{"compound": "KP2N3F2", "space_group": "Pnc2", "system": "gap: HSE06, wavelength: 589, thickness: 500", "method": "r²SCAN with independent particles and HSE06's gap, at long wavelengths", "independent-particle refractive index in the long-wavelength limit": 1.69, "zero-frequency birefringence at the independent-particle level": 0.144}
{"compound": "LiGeI3", "space_group": "R3c", "method": "r²SCAN+rVV10", "remark": "without LO-TO splitting", "ω_max(Γ) [1/cm]": 228}
{"compound": "Na2SnO2", "space_group": "P21/c", "method": "the Bethe-Salpeter equation (on r²SCAN's bands)", "BSE binding energy of the lowest singlet exciton [eV]": 0.593, "splitting between the lowest singlet and the lowest bright exciton [meV]": 0.000, "splitting between the lowest singlet and the first non-dark singlet [meV]": 0.000, "total oscillator strength density of the lowest-lying bright exciton [per nm³]": 3.23, "lowest bright exciton oscillator strength for optimally polarised light [per nm³]": 9.7, "singlet–triplet energy gap ΔE_ST [meV]": 345.0}
{"compound": "BiMoO4(IO3)", "space_group": "P3", "method": "the Bethe-Salpeter equation (on r²SCAN's bands)", "BSE binding energy of the lowest singlet exciton [eV]": 1.076, "splitting between the lowest singlet and the lowest bright exciton [meV]": 138, "total oscillator strength density of the lowest-lying bright exciton [per nm³]": 0.27, "lowest bright exciton oscillator strength for optimally polarised light [per nm³]": 0.4, "singlet–triplet energy gap ΔE_ST [meV]": 479.3}
{"compound": "BiInSe3", "space_group": "R3m", "method": "r²SCAN+rVV10", "calculated band-gap energy [eV]": 1.05, "observed": "BiInSe3 (alloy, R-3m): band gap 0.85 eV (film, optical)"}
{"compound": "TiTaMo3S10", "space_group": "Cm", "system": "wavelength: 633, thickness: 10", "method": "r²SCAN, from the optical spectrum", "plasma frequency ω_p of the free electrons [eV]": 0.83}
{"compound": "Ca2Pt2Si", "space_group": "Fdd2", "method": "r²SCAN", "ΔH_f [eV/atom]": -1.09}
{"compound": "K3Ag3Bi2", "space_group": "R-3m", "method": "r²SCAN+rVV10", "maximum eigenvalue of the hole effective-mass tensor [m₀]": 1.22, "separation ΔE between the top valence band and the next lower band at the hole band edge [eV]": 0.00, "minimum energy separation to the next conduction band for states near the CBM [eV]": 0.20, "minimum energy spacing between the highest and second-highest valence bands near the band edge [eV]": 0.00, "max(⟨m_e*⟩, ⟨m_h*⟩) [m₀]": 0.82, "contrast between electron and hole directions": 24.8}